Computed values

crystal, space group, case, method, volume per atom [A^3/atom], expt.
InMgRbF4, I4mm, -, r²SCAN, 16.5, -
Al6ScY2, P6/mmm, -, PBEsol, 19.6, -
CdCu2GeSe3Te, Cm, -1% [010] uniaxial strain, MACE-MPA-0 (machine-learned potential), 25.3, -
Sr3BaO8, Imm2, -, PBEsol, 17.9, -
Al2BP3, I-4m2, -, MACE-MPA-0+D3(BJ) (machine-learned potential), 17.0, -
GdFClI, R3m, -, rVV10, 25.5, -
Zr6Ga2P, P-62m, -, r²SCAN+D3(BJ), 19.7, -
CuYTe2, Cm, -, PET-MAD-S 1.6 (machine-learned potential), 28.1, -
Rh2TiGe2, I4/mmm, +2% isotropic strain within the (001) plane, PET-OMat-S (machine-learned potential), 16.6, -
rutile SnO2, P42/mnm, +2.4% biaxial strain in the (110) plane, PBEsol, 12.7, unstrained SnO2 (P42/mnm): volume = 11.92 Å³/atom (diffraction)
BaNiO3, P63mc, -, PBEsol, 12.9, volume = 13.20 Å³/atom (diffraction)
Ni5Mn, Cmmm, -, r²SCAN+rVV10, 10.8, -
BeCd3Se4, I-42m, -, PET-OMAD-S (machine-learned potential), 24.7, -
La2AuO2, I4/mmm, -, optB88-vdW, 21.2, -
Mg3Sc4Ta, P4/mmm, -, PET-OMat-S (machine-learned potential), 22.7, -
Cu2WNbTa2, Cmmm, -, MACE-MPA-0 (machine-learned potential), 15.8, -
anatase-type TaNO, -, -3% isotropic strain within the (001) plane, MS0, 12.9, unstrained TaNO (P21/c): volume = 10.66 Å³/atom (diffraction)
POFCl2, P2_1/c, -, HSE06+D3(BJ), 21.4, -
Pb3GeO8, P-4m2, -, PET-OMAD-S (machine-learned potential), 14.8, -
AlGa2InN2As2, Pm, -, r²SCAN+SOC, 17.3, -
Zn2CdCu3O6, P3m1, -, PBEsol, 12.0, -
Mg2SiSe4, Fd-3m, -, SevenNet-0 (machine-learned potential), 22.9, -
Sr6As3P, Cm, -, PBEsol, 31.0, -
Y2AlGaN4, C2/m, -, PBEsol, 11.5, -
CuAuAl4, I422, -, r²SCAN, 15.9, -
CaIrO3-type MgSiO3, -, -, LDA, 8.0, MgSiO3 (Pbca): volume = 10.42 Å³/atom (diffraction)
LaInSeS, Pm, -, TM, 24.9, -
ZnSr3Ge3Si2, P-62m, -, revTPSS, 23.0, -
SnZrHfS6, Cm, +2% isotropic strain within the (001) plane, rVV10, 24.0, -
CdCu2SiSe4, I-42m, -, PBEsol, 21.9, -
IrZr2, I4/mmm, -, r²SCAN+D3(BJ)+SOC, 19.0, -
AlGaIn3As5, Cm, -, AM05, 26.0, -